Computed values

Compound & Symmetry & Case & Method & Remark & Result & lab value \\
\hline
SiGe & P-3m1, No. 164 & +1.2% strain applied along the [0001] axis & GGA-PBEsol & doubtful: the gap is so narrow that the bands may be crossed or inverted & calculated min. direct gap 0.096 eV & - \\
titanium tantalum germanide TiTaGe2 & Pmmm, No. 47 & - & PET-OMat-S (machine-learned potential) & - & formation enthalpy -0.19 eV/atom & - \\
hexagonal CdTe & - & at 3 GPa & PET-MAD-S 1.6 (machine-learned potential) & - & volume 32.9 Å^3/atom & CdTe (F-43m) at ambient pressure: volume = 34.01 Å³/atom (diffraction) \\
B2NP & I-42d & - & GFN1-xTB (tight binding) & - & bulk modulus B0 243 GPa & - \\
MoP & P-6m2 & - & GGA-PBEsol & - & lattice constant a 3.208 Å; c 3.171 Å; ρ_calc 7.458 g/cc; mean distance to the closest neighbouring atom 2.438 Å & a = 3.23, c = 3.2 Å (WC type), density = 7.34 g/cm³ \\
tungsten tantalum nitride WTaN2 & P3m1, No. 156 & - & GGA-PBE & doubtful: it includes the strain energy of another functional's geometry & formation enthalpy -0.55 eV/atom & - \\
GaAl2P3 & I-4m2 & +0.8% uniaxial strain along [001] & r2SCAN+D3(BJ) & - & CBM effective mass 0.34 mₑ & - \\
δ′-NbN & P6_3/mmc, No. 194 & biaxial ε∥ = -1%, (0001) plane & GGA-PBEsol & - & strain along the (0001) plane normal 0.529 % & - \\
Na2Te & Fm-3m & - & PBE+D3(BJ) & - & hole eff. mass (directional harmonic avg.) 0.650 mₑ & - \\
Rh-Al compound RhAl3 & Pm-3m, No. 221 & - & GGA-PBE & - & DOS within ~0.2 eV of EF 0.328 states/eV per atom; average vF 5.920 10⁵ m/s; Hill shear modulus 44.27 GPa; Hill-averaged Young's modulus 119.9 GPa; elastic stiffness c11 202.9 GPa; elastic stiffness c12 103.9 GPa & - \\
InTe-II & - & at 2 GPa & GGA-PBEsol & - & electrical resistivity at 300 K 14.5 micro-ohm cm & - \\
fcc Ca & Fm-3m, No. 225 & - & GGA-PBE & - & volume 42.2 Å^3/atom & volume = 43.63 Å³/atom (299 K, diffraction) \\
zinc-blende CdSe & F-43m & at 4.5 GPa & GW (G0W0@PBEsol) & - & calculated electronic band gap 1.40 eV & CdSe (zincblende, F-43m) at ambient pressure: band gap = 1.7 eV (300 K) \\
C15 HfZn2 & - & - & PW91 & - & calculated electronic band gap 0.00 eV & band gap = 0 eV (cubic Laves, MgCu2 type, a metal, no gap) \\
rock-salt TiC & Fm-3m & -1.6% biaxial strain in the (001) plane & GGA-PBE & - & DOS within ~0.2 eV of EF 0.145 states/eV per atom & - \\
sodium arsenide NaAs3 & R-3m, No. 166 & - & GGA-PBEsol & - & minimum optical phonon frequency ω_min at the Γ point (imaginary modes negative) -86.55 cm⁻¹ & - \\